DFT results

- trigonal CsHgScF$_{6}$ (P312): HSE06 hybrid DFT calculated density 4.246 g cm⁻³, average nearest-neighbor distance 2.178 Å, unit cell dimension a 5.975 Å, length of lattice vector c 6.229 Å, mean bond length between the Sc site and its 6 nearest neighbours 2.034 Å
- B<sub>6</sub>ScTi<sub>2</sub> (P6/mmm, hexagonal): r2SCAN meta-GGA calculated density 4.220 g cm⁻³, average nearest-neighbor distance 1.981 Å, unit cell dimension a 5.295 Å, length of lattice vector c 6.662 Å, mean bond length between the Ti site and its 12 nearest neighbours 2.405 Å
- SbZr<sub>5</sub> (Cmmm, orthorhombic): r2SCAN meta-GGA calculated density 7.055 g cm⁻³, average nearest-neighbor distance 3.084 Å, unit cell dimension a 4.391 Å, unit-cell parameter b 14.30 Å, length of lattice vector c 4.331 Å, mean bond length between the Zr site and its 12 nearest neighbours 3.180 Å
- ZrSiO4 (Pmmm): r2SCAN meta-GGA calculated density 4.804 g cm⁻³, average nearest-neighbor distance 1.895 Å, unit cell dimension a 2.976 Å, unit-cell parameter b 6.455 Å, length of lattice vector c 6.596 Å, mean bond length between the Si site and its 6 nearest neighbours 1.906 Å [measured: ZrSiO4 (zircon, I41/amd): density 4.6 g/cm³ (pycnometry)]
- AuCuSnTe3 (P21/m): DFT (PBEsol) calculated density 8.379 g cm⁻³, average nearest-neighbor distance 2.708 Å, unit cell dimension a 8.186 Å, unit-cell parameter b 4.287 Å, length of lattice vector c 8.646 Å, conventional unit-cell parameter β 95.40 degrees
- W2Ta3Ni (Cm): r2SCAN meta-GGA calculated density 16.50 g cm⁻³, average nearest-neighbor distance 2.658 Å, unit cell dimension a 9.438 Å, unit-cell parameter b 2.751 Å, length of lattice vector c 8.346 Å, conventional unit-cell parameter β 115.8 degrees
- 1T-tantalum(IV) telluride (P-3m1, trigonal): r2SCAN+rVV10 calculated density 8.752 g cm⁻³, average nearest-neighbor distance 2.795 Å, unit cell dimension a 3.707 Å, length of lattice vector c 6.952 Å, min. NN distance for Ta 2.795 Å [measured: TaTe2 (C2/m): density 9.4 g/cm³; TaTe2 (P-3m1): a = 3.7 Å (film, 1 layer, RHEED at room temperature)]
- AlB<sub>2</sub>Ni<sub>2</sub> (Cmmm, orthorhombic): DFT (PBEsol) calculated density 6.066 g cm⁻³, average nearest-neighbor distance 2.016 Å, unit cell dimension a 2.973 Å, unit-cell parameter b 11.01 Å, length of lattice vector c 2.776 Å, mean bond length between the Ni site and its 6 nearest neighbours 2.159 Å
- WTi2Ge3 (Amm2): r2SCAN meta-GGA calculated density 8.781 g cm⁻³, average nearest-neighbor distance 2.672 Å, unit cell dimension a 3.558 Å, unit-cell parameter b 3.955 Å, length of lattice vector c 13.37 Å, average first-shell bond length around the Ge site 2.797 Å
- trigonal NaCaScF$_{6}$ (P3): HSE06 hybrid DFT calculated density 3.594 g cm⁻³, average nearest-neighbor distance 2.217 Å, unit cell dimension a 5.889 Å, length of lattice vector c 3.415 Å, mean bond length between the Sc site and its 9 nearest neighbours 2.212 Å
- Sc<sub>2</sub>Te<sub>3</sub>Y (P-3m1, trigonal): r2SCAN meta-GGA calculated density 5.795 g cm⁻³, average nearest-neighbor distance 2.973 Å, unit cell dimension a 4.227 Å, length of lattice vector c 10.40 Å, mean bond length between the Te site and its 6 nearest neighbours 2.994 Å
- CSn<sub>5</sub> (Fmmm, orthorhombic): r2SCAN meta-GGA calculated density 5.529 g cm⁻³, average nearest-neighbor distance 2.499 Å, unit cell dimension a 4.434 Å, unit-cell parameter b 10.73 Å, length of lattice vector c 30.59 Å, average first-shell bond length around the Sn site 2.730 Å